Within PET-OMAD-S (machine-learned potential), tetragonal TiCo2Al2 [I4mm] (+2% uniaxial deformation along [100]) is found to have an E(ε) − E(0) of 2.711 meV per atom and a uniaxial stress (+ tensile, − compressive) of 3.308 GPa.
Within PBE, tetragonal BaTiO3 [P4mm] (-4.5% uniaxial strain along [001]) is found to have an electron effective mass m* of 0.63 mₑ. As measured, BaTiO3 (P4mm) has an electron mass of 6.5 m_e (n-type).
rhombohedral ZnSiN2 [R3m] was studied in HSE06, where its theoretical direct band gap equals 2.080 eV.
tetragonal Ta3W2Pt5 [P4/mmm] (biaxial ε∥ = -1.5%, (001) plane) was studied in PET-OMAD-S (machine-learned potential), where its E(ε) − E(0) equals 11.78 meV per atom and its direction-averaged in-plane stress σip (positive for tension) equals -8.111 GPa.
Within r2SCAN, rhombohedral Ag2TaNbO6 [R3] is found to have an atomic volume of 13.5 Å^3/atom.
Sr2HfPbO6 [P4/mmm] was studied in TPSS, where its electron effective mass m* equals 0.23 mₑ.
Within PET-OMat-S (machine-learned potential), In2GaAs3 [P3m1] (remark: without LO-TO splitting) is found to have a highest Γ-point phonon frequency of 233 cm^-1.
Within WC, rhombohedral SnGeSSe [R3m] is found to have a theoretical direct band gap of 0.354 eV.
wurtzite CdSe [P63mc] was studied in PET-OMAD-S (machine-learned potential), where its atomic volume equals 28.2 Å^3/atom. As measured, it has a volume of 28.05 Å³/atom (diffraction).
Within LDA, orthorhombic TaWSi2 [Pmmm] (pressure: 3 GPa) is found to have an atomic volume of 14.3 Å^3/atom.
Within PBE, orthorhombic Co4HfZrSi4 [Cmmm] is found to have a cell length a of 5.282 angstrom, a length of lattice vector b of 9.636 angstrom, a lattice parameter c of 5.282 angstrom, a mass density of 7.631 g/cm^3, a nearest-neighbor distance averaged over all atoms of 2.370 angstrom and a shortest Zr–X distance (X in the first shell) of 2.888 angstrom.
monoclinic SnWO5 [Pm] (+1.8% [100]/[010] shear strain) was studied in PBE (remark: doubtful: the cells may differ in a second way, such as a distortion that only some of them made, so their differences needn't come from the stated change), where its theoretical direct band gap equals 1.310 eV.
rutile NbO2 was studied in PBEsol, where its density of states within about 0.2 eV of the Fermi energy equals 0.490 states/eV per atom.
trigonal InGaS2 [P-3m1] was studied in PBE+D3(BJ), where its mass density equals 4.334 g/cm^3, its nearest-neighbor distance averaged over all atoms equals 2.442 angstrom, its cell length a equals 3.723 angstrom, its lattice parameter c equals 31.74 angstrom and its mean S-site bond distance (CN = 3) equals 2.442 angstrom.
CdVO3 [P4mm] (on the lattice of PbVO3) was studied in PBE, where its density of states within about 0.2 eV of the Fermi energy equals 0.327 states/eV per atom, its spin polarization near EF equals 80.11 % and its max. atomic spin moment ms equals 0.766 μ_B.
Within HSE06, hexagonal InTe [P63/mmc] is found to have a theoretical direct band gap of 0.847 eV. In experiments on InTe (P63/mmc), the band gap is 2.1 eV (film, 1 layer, scanning tunnelling spectroscopy).
Al2Cu [P-3m1] (+2.4% biaxial strain in the (0001) plane, other dimensions held) was studied in PBE, where its nearest-neighbor distance averaged over all atoms equals 2.597 angstrom, its shortest Cu–X distance (X in the first shell) equals 2.597 angstrom and its maximum distance from Cu to its first-shell neighbors equals 2.928 angstrom.
Within PBEsol, orthorhombic MgIn3 [Cmmm] is found to have a ΔEf of -0.06 eV/atom.
Within PBE+U, hexagonal Fe2Se3O9 [P63/m] is found to have a magnetic moment of 0.00 Bohr magnetons per atom.
rhombohedral SnSi6C7 [R3m] (+2.4% uniaxial deformation along [0001]) was studied in GFN1-xTB (tight binding), where its theoretical direct band gap equals 2.649 eV.
Within PET-OMat-S (machine-learned potential), rhombohedral Cr2AlNbSe6 [R3] is found to have a compression modulus of 56 GPa.
monoclinic Si4GeSn3 [P2] was studied in PBEsol, where its atomic volume equals 25.3 Å^3/atom.
Within PBEsol, Ruddlesden-Popper Ba2ZrO4 is found to have an εs of 36.1.
Within PBE, rhombohedral In3AlO6 [R3] is found to have an electron effective mass m* of 0.19 mₑ.